Computed values

Crystal  Symmetry  Case  measured  Functional  Remark  Result
SO₂  Aea2, No. 41  -  highest zone-centre phonon 1322 cm⁻¹ (infrared absorption)  LDA  without LO-TO splitting  highest phonon wavenumber at q = 0 (without LO–TO splitting) 1204 cm-1
Rb₂AuH  R-3m, No. 166  -  -  MS1  doubtful  CBM effective mass 0.41 m_0
ordered Hg₀.₇₅Mg₀.₂₅S  P-43m, No. 215  -  -  PET-OMAD-S (machine-learned potential)  -  frequency of the lowest Γ-point optical mode (negative values denote imaginary frequencies) 20.00 cm-1; average lattice thermal conductivity at room temperature 0.753 W/m-K; average κ_L at room temperature (isotopically pure) 0.753 W/m-K
Ni₇Ge  Fm-3m, No. 225  +1.2% biaxial strain in the (001) plane  -  optB88-vdW  -  magnetization M 0.3 μB per atom